First-principles data

Formula	Space group	Case	expt.	Functional	Remark	Result
skutterudite cobalt triantimonide	-	-	volume 23.69 Å³/atom (diffraction)	LAK	-	volume 25 Å3/atom
Cs2Hg6S7	P42nm	-	-	BLYP	-	formation energy from the elements -0.3 eV atom⁻¹
rocksalt rubidium fluoride	Fm-3m	-	zone-centre TO phonon 154 cm⁻¹	PET-OMAD, harmonic, on a structure that the potential relaxed and DFT didn't	-	TO phonon wavenumber at the Brillouin zone centre 147 1/cm
trirutile-type nickel tantalate	-	-	-	vdW-DF-cx	-	longitudinal sound velocity 6.09 km s⁻¹; transverse elastic wave velocity 3.17 km s⁻¹; ΘD 460 K
marcasite iron ditelluride	-	-	band gap 0.35 eV (electrical transport)	PBE0	-	calculated bandgap energy 2.0 eV
Na2Ti2As2O	I4/mmm	-	-	LDA	-	longitudinal sound velocity 5.41 km s⁻¹; transverse elastic wave velocity 2.97 km s⁻¹; ΘD 378 K
LiCu3TiS4	P-43m	structure relaxed at the r²SCAN level	band gap 2.23 eV (powder, diffuse reflectance)	r2SCAN's gap plus its shift to 300 K, by r2SCAN's harmonic phonons, and in part a learned potential's expansion of a structure that it relaxed and DFT didn't	-	calculated bandgap energy 1.6 eV
KInS2	C2/c	-	-	RPBE	-	lattice parameter a 11.415 Å; b lattice parameter 11.415 Å; lattice constant c 15.624 Å; lattice parameter β 100.62 deg
Ti2GaN	P63/mmc	-	-	PBEsol	-	elastic constant C33 300 GPa; elastic constant C44 129 GPa; elastic constant C66 118 GPa
CdI2-type titanium(II) chloride	-	-	formation enthalpy -515.5 kJ/mol (298.15 K)	r2SCAN	-	formation energy from the elements -1.8 eV atom⁻¹
Fe2B2O5 (iron(II) pyroborate)	P-1	-	-	HSE06+D3	D3 may have made this false; in its own antiferromagnetic order	total magnetic moment per atom 0.0 Bohr magnetons per atom
body-centered orthorhombic beryllium dihydride	-	-	a = 4.16, b = 9.082, c = 7.707 Å (diffraction, on the paper's own axes)	B3LYP	-	lattice parameter a 4.304 Å; b lattice parameter 9.197 Å; lattice constant c 7.707 Å
ScNi	Pm-3m	-	a = 3.171 Å (diffraction)	LDA	-	lattice parameter a 3.082 Å
ZnAl2O4 spinel	Fd-3m	-	bulk modulus 201.7 GPa (gahnite, powder, isothermal, third-order Birch-Murnaghan, unusually high K' = 7.62)	r2SCAN+D4	-	incompressibility 216 GPa
η-Ti4Ni2O	-	-	a = 11.3 Å (E9_3)	HSE06	-	lattice parameter a 11.272 Å
Pt2B	P63/mmc	-	-	SCAN	-	volume 13 Å3/atom
forsterite (dimagnesium silicate)	-	-	band gap 8.8 eV (forsterite, olivine, approximate)	HSEsol	-	calculated bandgap energy 6.7 eV
γ-tritin tetranitride	-	structure relaxed at the r²SCAN level	band gap 1.6 eV (γ, spinel, direct, approximate)	LC-ωPBE	-	calculated minimum vertical gap between the valence and conduction bands 6.89 eV
scheelite-type sodium metaperiodate	-	-	-	HSE06	-	calculated minimum vertical gap between the valence and conduction bands 4.13 eV
YTe3 (yttrium tritelluride)	Cmcm	-	-	vdW-DF3-opt2	-	formation energy from the elements -1.0 eV atom⁻¹
NdTe2	P4/nmm	-	volume 29.30 Å³/atom (diffraction)	r2SCAN+D4	-	volume 31 Å3/atom
perovskite potassium trifluoromagnesate	Pm-3m	-	-	r2SCAN-L	-	formation energy from the elements -3.4 eV atom⁻¹
ceria (ceric oxide)	-	-	band gap 3.2 eV (cubic)	PBE+D3	-	calculated bandgap energy 1.9 eV
yttrium gallium garnet (YGG)	-	-	C44 95.5 GPa (garnet)	PBE+D3	-	elastic constant C33 263 GPa; elastic constant C44 86.4 GPa; elastic constant C66 86.4 GPa
rock-salt LiCl	Fm-3m	-	volume 17.00 Å³/atom (diffraction)	PET-OMATPES (a learned potential that was trained on r2SCAN), at its own relaxed structure and not DFT's	-	volume 16 Å3/atom
CsPbI2Br	Pnma	-	-	r2SCAN	-	lattice parameter a 9.027 Å; b lattice parameter 11.706 Å; lattice constant c 8.708 Å
brownmillerite dicalcium ferrite	-	-	ordered moment 4.5 μB (for Fe, 4.2 K)	r2SCAN+D3	-	Fe spin moment 3.73 Bohr magnetons
YAG (yttrium aluminium garnet)	-	-	volume 10.82 Å³/atom (296 K, diffraction)	vdW-DF2	-	volume 12 Å3/atom
LaCuOS (lanthanum copper oxysulfide)	P4/nmm	-	-	r2SCAN+rVV10	-	formation energy from the elements -2.3 eV atom⁻¹
KEuGeS4	P21	-	-	BEEF-vdW	-	formation energy from the elements -1.1 eV atom⁻¹
wurtzite cadmium(II) selenide	-	-	shear modulus 15.3 GPa, Young's modulus 50 GPa, Poisson's ratio 0.37, C11 74 GPa (single crystal, 298 K), C12 45.2 GPa (single crystal, 298 K), C13 39.3 GPa (at room temperature, on a single crystal)	r2SCAN	-	aggregate shear modulus 15.0 GPa; polycrystalline Young's modulus E 40.9 GPa; Poisson coefficient ν in the isotropic approximation 0.367; elastic constant C11 72.4 GPa; elastic constant C12 43.7 GPa; elastic constant C13 37.0 GPa
CsB3O5 (caesium triborate)	P212121	structure relaxed at the r²SCAN level	optical gap 7.42 eV (absorption edge)	r2SCAN0	-	calculated minimum vertical gap between the valence and conduction bands 8.32 eV